First-principles data

LDA gives willemite-II Si3N4 a calculated band-gap energy of 3.9 eV. Experiment gives Si3N4 (amorphous) a band gap of 5.0 eV (298 K).
r2SCAN+D3(BJ) predicts that a free-standing 2D crystal of CuO (on the lattice of SnO) has a workfunction of 5.9 eV.
PW91+SOC gives monoclinic Ta3Ge2Si4 [C2, no. 5] a density of states within about 0.2 eV of the Fermi energy of 0.377 states/eV per atom.
PET-OMAD-S (machine-learned potential) predicts that trigonal ScBN2 [P3m1, no. 156] (remark: doubtful: the cell is unstable against strain in DFT) has an elastic modulus C11 of -1354 GPa, an elastic modulus C12 of 1633 GPa, an elastic modulus C13 of 159.9 GPa, an elastic modulus C33 of 351.1 GPa and an elastic modulus C44 of -1007 GPa.
HSE06 predicts that monoclinic NaLi3H8N4 [C2, no. 5] (at 1.5 GPa) has a calculated smallest direct gap of 4.585 eV.
r²SCAN gives tetragonal PbSnO3 [P4mm, no. 99] a CBM effective mass of 0.28 mₑ.
PBEsol gives BaPd2Sb2 [P4/mmm] (+2% biaxial strain in the (001) plane, other dimensions held) (remark: without LO-TO splitting) a highest optical phonon frequency at Γ of 175 1/cm.
PBE gives β-LiPb [Pm-3m] (-2.4% uniaxial strain along [110]) a calculated band-gap energy of 0.0 eV.
PBEsol gives rhombohedral In3GaO6 [R3, no. 146] a V/N of 12 Å3/atom.
mBJ gives trigonal Hg2Cd2S3Se [P3m1, no. 156] a calculated band-gap energy of 1.2 eV.
PBEsol predicts that orthorhombic AuCuSn8 [C222, no. 21] (+1.6% uniaxial strain along [010]) (remark: doubtful) has a density of states within about 0.2 eV of the Fermi energy of 0.481 states/eV per atom.
LDA predicts that K3Cl2I [P-6m2] (at 6 GPa) has a length of lattice vector a of 4.003 Å, a c lattice constant of 11.40 Å, a D_calc of 3.307 g/cm3, an average nearest-neighbor distance ⟨d_NN⟩ of 2.945 Å, a min. I–1NN distance of 3.175 Å and a largest I–ligand distance in the first coordination shell of 3.175 Å.
EAM (force field) predicts that Fe2Pt3Ni3 [P-4m2] (-3% biaxial strain in the (001) plane, other dimensions held) has a strain energy E_s of 30.08 meV per atom and an average in-plane stress (σ_xx + σ_yy)/2 (tensile > 0) of -14.12 GPa.
PET-MAD-S 1.6 (machine-learned potential) predicts that trigonal InBAsSb [P3m1, no. 156] has a ΔH_f of 0.1 eV atom⁻¹.
r²SCAN gives triclinic BaFe2P2O8 [P-1, no. 2] a V/N of 12 Å3/atom.
PBE predicts that alpha-Fe has a net magnetization of 2.1 Bohr magnetons per atom. In the lab, it shows a saturation moment per atom of 2.2 μB (bcc).